## Cu4InSn2Sb (I4/mmm)
vdW-DF2 results
V/N: 23.2 Å^3/atom

## CaSc2Zn6 (P6/mmm)
optB88-vdW results
V/N: 18.2 Å^3/atom

## HfNb2WC3 (R3m, no. 160), external pressure of 1.5 GPa
SOGGA11 results
V/N: 12.5 Å^3/atom

## Ti4Mo3 (Cm, no. 8), (010)-plane biaxial strain: -2%
r2SCAN results
V/N: 15.8 Å^3/atom

## SrPtCuGe2 (I-4m2, no. 119)
r2SCAN results
V/N: 19.3 Å^3/atom

## RuO4 (C2/c, no. 15), external pressure of 2 GPa
r2SCAN+D3(BJ) results
V/N: 13.3 Å^3/atom

## AlAuB4 (P6/mmm, no. 191), external pressure of 3 GPa
PBEsol results
V/N: 9.2 Å^3/atom

## La3Mg4Lu (P4/mmm, no. 123), (001)-plane biaxial strain: +0.75%
HSE06 results
V/N: 30.4 Å^3/atom

## Ba2AlBiO6 (Fm-3m, no. 225)
SevenNet-0 (machine-learned potential) results
V/N: 14.1 Å^3/atom

## Sc2PdAl4Ge2 (I4/mmm, no. 139)
r2SCAN results
V/N: 17.8 Å^3/atom

## Nb2SnVS8 (Pmm2, no. 25)
r2SCAN+D3(BJ) results
V/N: 20.1 Å^3/atom

## Ir3Cu (I4/mmm, no. 139)
rMS-RPBEl results
V/N: 13.5 Å^3/atom

## NiSbO4 (I41md, no. 109)
PBEsol results
V/N: 10.5 Å^3/atom

## UCuAs2 (P4/nmm)
PBEsol results
V/N: 17.8 Å^3/atom

## Pb2CaNAs (P4/mmm, no. 123)
PET-OMat-S (machine-learned potential) results
V/N: 24.2 Å^3/atom

## Fe2B3 (Cmcm)
r2SCAN results
V/N: 7.8 Å^3/atom

## NaLuRhSb (P4222, no. 93)
PBEsol results
V/N: 20.4 Å^3/atom

## VP (I41md, no. 109)
PBEsol results
V/N: 12.9 Å^3/atom
experimental value: VP (P63/mmc): volume = 13.62 Å³/atom (diffraction)

## SnSi2O6 (C222, no. 21), P2-type order, 67% pairs of dissimilar atoms
rigid-ion Morse (force field) results
V/N: 16.8 Å^3/atom

## ZrNbIr10 (C2/m, no. 12)
PBEsol results
V/N: 14.7 Å^3/atom

## Rh2RuAl4 (R3m, no. 160)
MACE-MPA-0 (machine-learned potential) results
V/N: 14.7 Å^3/atom

## Se (C2221)
BEEF-vdW results
remark: doubtful: it relaxed to a cell whose proportions differ from the given one's by over 8%
V/N: 37.8 Å^3/atom
experimental value: Se (P21/c): volume = 29.25 Å³/atom (150 K, diffraction)

## Rb4PtAs2 (R-3m), at 6 GPa
r2SCAN results
V/N: 31.8 Å^3/atom

## Ba3SiS (Imma, no. 74)
r2SCAN results
V/N: 40.6 Å^3/atom

## HgB2C8N8 (P-3m1, no. 164), external pressure of 1 GPa
HSE06+D3 results
V/N: 15.9 Å^3/atom

## Mo2Cr2C3 (C2/m, no. 12)
SevenNet-l3i5 (machine-learned potential) results
V/N: 10.9 Å^3/atom

## Mg3Ag2P2S (P4/mmm, no. 123), external pressure of 4 GPa
r2SCAN results
V/N: 17.1 Å^3/atom

## Co4Pt3 (Imm2)
PET-OMat-S (machine-learned potential) results
V/N: 13.1 Å^3/atom

## MnCo2Ge (Fm-3m, no. 225)
PBEsol results
V/N: 11.3 Å^3/atom

## HfFe4Al8 (I4/mmm, no. 139), external pressure of 5 GPa
LDA results
V/N: 12.8 Å^3/atom

## TiPt2Al (P4/mmm, no. 123), (001)-plane biaxial strain: -1%
EAM (force field) results
remark: doubtful: it relaxed to a cell whose proportions differ from the given one's by over 8%
V/N: 15.5 Å^3/atom

## CrMo3C2N2 (P3m1)
PBEsol results
V/N: 9.5 Å^3/atom